Calculated properties

rock-salt indium nitride, +0.8% axial strain in the [001] direction
functional: PBE
volume per atom: 13.1 Å3/atom
measured: unstrained InN (P63mc): volume 15.39 Å³/atom (diffraction)